Computed values

We ran PBE on trigonal MoReS3Se (P3m1) (+3.6% biaxial strain in the (0001) plane, other dimensions held) and found that its calculated band gap Eg is 0.00 eV.
When Hf6NiSb2 (P-62m) (+1% biaxial strain in the (0001) plane) is calculated with rSCAN, the calculated band gap Eg is 0.00 eV.
We ran LDA on orthorhombic WSe3 (tungsten triselenide) (Cmcm) and found that its formation energy from the elements is 0.30 eV per atom.
We ran HSE06@PBE on cotunnite-type CaH2 (Pnma) and found that its calculated smallest valence-to-conduction band gap at the same k-point is 5.032 eV.
We ran r2SCAN+D3(BJ) on monoclinic BiSbSeTe2 (Cm) (-2.4% uniaxial strain along [100]) and found that its E_strained − E_unstrained is 1.558 meV/atom and its σ (uniaxial, tension positive) is -0.648 GPa.
We ran GFN1-xTB (tight binding) on hexagonal ordered W0.5Mo0.5S2 (P-6m2) (+1.5% uniaxial strain along [0001], other dimensions held) (remark: doubtful: it relaxed to a cell whose proportions differ from the given one's by over 8%) and found that its calculated smallest valence-to-conduction band gap at the same k-point is 1.070 eV. Measurements on unstrained W0.5Mo0.5S2 (alloy, P63/mmc) find a smallest direct gap of 1.86 eV (300 K, A exciton transition energy, exciton binding not added).
We ran PBEsol on tetragonal NiAg2Cu4 (I4mm) (at 16 GPa) and found that its volumetric strain is -8.085 %.
We ran PBEsol on NaHV2O6 (R3) and found that its calculated smallest valence-to-conduction band gap at the same k-point is 2.213 eV.
We ran PBE on hexagonal ordered Ta0.5Nb0.5Co2 (P-6m2) (+0.8% biaxial strain in the (0001) plane) and found that its unit-cell parameter a is 4.805 angstrom, its c is 7.683 angstrom, its density is 11.02 g/cm^3, its average nearest-neighbour interatomic distance is 2.503 angstrom, its d_min(Ta–first shell) is 2.764 angstrom and its longest Ta–X distance (X = first-shell neighbor) is 2.940 angstrom.
When tetragonal HfSnGe2O8 (I-4) is calculated with PBE, the electron effective mass m* is 0.26 m_e.
We ran PBE on monoclinic In5S5Cl (P21/m) (+0.75% biaxial strain in the (001) plane) (remark: doubtful: the k-points may have missed a band edge, or a crossing of bands) and found that its directional harmonic mean hole mass ⟨1/mh*⟩⁻¹ is 0.870 m_e.
When Sc2O3 (R3m) (-1% uniaxial strain along [1-100]) is calculated with PBEsol, the calculated smallest valence-to-conduction band gap at the same k-point is 3.539 eV. Experiment gives unstrained Sc2O3 (Ia-3) a band gap of 6.3 eV.